First-principles data

chalcopyrite silver gallium selenide (space group I-42d), +1.6% uniaxial strain along [100] | revPBE+D3(BJ) | calculated band gap: 0.34 eV [experiment: unstrained AgGaSe2 (I-42d): band gap 1.8 eV]
W$_2$S$_3$Se (space group P-6m2), P-6m2 order with 15% unlike pairs | HSE06@PBE | calculated band gap: 1.33 eV
AsAl3B2N6 (space group P3m1) | r2SCAN+rVV10 | calculated band gap: 0.00 eV
baddeleyite-type NbNO | HSE06@PBE | calculated band gap: 3.05 eV [experiment: NbNO (P21/c): band gap 2.1 eV (film)]
MoReTe$_4$ (space group P-6m2), at 3 GPa | DFT (PBEsol) | calculated band gap: 0.00 eV
MgZn$_2$O$_3$ (space group Imm2), at 20 GPa | PBE+D3 | calculated band gap: 1.77 eV [experiment: MgZn2O3 (alloy, P63mc): band gap 3.99 eV (film, optical transmission)]
Hf$_4$S$_7$Se (space group Pm) | SCAN | calculated band gap: 1.04 eV
HfSnO$_4$ (space group Cmmm), +0.5% uniaxial strain along [001] | PBE0@PBE | calculated band gap: 4.62 eV